DFT results

crystal	space group	system	theory	remark	highest spin moment of any atom [μ_B]	observed
orthorhombic KMnSO4	Pnma, #62	-	r2SCAN meta-GGA	-	4.660	-
Cs2MnTe2	Ibam	-3% uniaxial strain along [010]	SCAN	-	4.396	-
BaMnSb2	I4/mmm	at 4 GPa	HSE06 hybrid DFT	-	4.279	BaMnSb2 (I4/mmm): ordered moment = 3.95 μB (for Mn, at 4 K, by neutron diffraction, on a single crystal)
hexagonal Sc2Mn12GaGe11	P-6m2, #187	-	DFT (PBE)	-	2.080	-
rhombohedral Bi2FeAlO6	R3, #146	-0.5% [0001] uniaxial strain	DFT (PBE)	not the ground state	4.134	-
Rb5KCo2O5	Cm	-	PBE+U	-	2.520	-
CoCl2	-	ultrathin sheet	HSEsol	-	2.638	-
tetragonal GdOs4Sn6	I-42m, #121	-	PBE+U	-	6.910	-
orthorhombic Co7Hg5C3	Pmma, #51	-	DFT (PBE)	-	0.870	-
orthorhombic Cu2MnInF7	Imma, #74	-	PBE+U	-	4.660	-
hocartite (Ag2FeSnS4)	-	-	DFT (PBE)	-	3.125	-
rhombohedral MnBi2P2I2	R-3m, #166	(0001) plane strained biaxially by -1.5%	DFT (PBE)	-	4.066	-
hexagonal TaMn2	P63/mmc, #194	-	LAK	doubtful	1.943	-
triclinic CoMn2ReO6	P-1, #2	-	PBE+U	-	4.600	-
calcite-type VBO3	R-3c, #167	(0001) plane strained biaxially by +2.4%	r2SCAN meta-GGA	-	1.899	-
orthorhombic Nd2PtO4	Fmmm, #69	-	HSE06 hybrid DFT	doubtful: differences from other cells or methods may come from unequal k-meshes, smearings or other settings	2.831	-
CsTlVO3	Cmcm	-	PBE+U	-	1.060	-
tetragonal LaTiAl2O6	I-42m, #121	-	DFT (PBEsol)	-	0.837	-
Nd2O3	P-3m1	-	HSE06 hybrid DFT	-	2.827	ordered moment = 1.87 μB (trigonal A-type, ceramic, for Nd, 0.28 K, neutron powder diffraction)
Fe3BiO8	R-3m	-	DFT (PBE)	-	1.549	-
CdCo5O6	P3m1	at 8 GPa	DFT (PBE)	-	2.475	-
orthorhombic GdScO3	Pnma, #62	-	PBE+U	-	6.840	-
NiPO3	-	ultrathin sheet	DFT (PBEsol)	not the ground state	1.544	-
hexagonal La3Ni13B2	P6/mmm, #191	-	DFT (PBE)	-	0.210	-